DFT results

We ran r²SCAN on tetragonal ZnHfF₆ in #87 (spin-paired calculation) and found that its calculated smallest direct band-gap energy Eg,dir is 5.27 eV. We ran HSE on monoclinic CaBiO(PO₄) in #14 and found that its calculated smallest direct band-gap energy Eg,dir is 5.39 eV. When cubic LiScSi in #216 is calculated with HSE, the calculated smallest direct band-gap energy Eg,dir is 1.28 eV. We ran HSE on orthorhombic Cs₂XeF₆ in #64 and found that its calculated smallest direct band-gap energy Eg,dir is 2.91 eV. Measurements on Na2Ta4O11 (R-3c) find a smallest direct gap of 4.5 eV (powder, UV-vis diffuse reflectance), a band gap of 4.1 eV (powder, UV-vis diffuse reflectance) and a density of 7.706 g/cm³ (natrotantite, calculated from X-ray cell). When rhombohedral Na₂Ta₄O₁₁ in #167 is calculated with r2SCANh, the calculated smallest direct band-gap energy Eg,dir is 4.99 eV, the bandgap calculated with spin–orbit coupling (SOC) is 4.72 eV, the crystal density is 7.74 g/cm3 and the E_hull (compound itself excluded from the hull) is -13 meV atom⁻¹. Experiment gives BN (F-43m) a density of 3.45 g/cm³ (zincblende, experimental, not X-ray). Experiment gives BN (hexagonal (layered), P63/mmc) a smallest direct gap of 6.42 eV (film, 300 K, photocurrent excitation spectroscopy). When c-BN is calculated with HSEsol, the calculated smallest direct band-gap energy Eg,dir is 10.65 eV, the crystal density is 3.58 g/cm3 and the E_hull (compound itself excluded from the hull) is -1280 meV atom⁻¹. When trigonal Al₂WO₆ in #162 is calculated with r2SCANh, the calculated smallest direct band-gap energy Eg,dir is 4.12 eV, the bandgap calculated with spin–orbit coupling (SOC) is 3.56 eV, the crystal density is 6.68 g/cm3 and the E_hull (compound itself excluded from the hull) is 39 meV atom⁻¹. We ran HSE on triclinic Y₆TiF₂₂ in #2 and found that its calculated smallest direct band-gap energy Eg,dir is 6.09 eV. When triclinic AsTeO₄Br in #2 is calculated with r2SCAN+rVV10, the calculated smallest direct band-gap energy Eg,dir is 3.46 eV. When orthorhombic ZnMn₂SiS₅ in #31 is calculated with r2SCAN+rVV10, the calculated smallest direct band-gap energy Eg,dir is 1.39 eV. When monoclinic La₂CuTiO₆ in #11 is calculated with HSE, the calculated smallest direct band-gap energy Eg,dir is 3.08 eV, the crystal density is 6.55 g/cm3 and the E_hull (compound itself excluded from the hull) is 32 meV atom⁻¹. We ran HSE on LiMnAs in F-43m and found that its calculated smallest direct band-gap energy Eg,dir is 1.68 eV.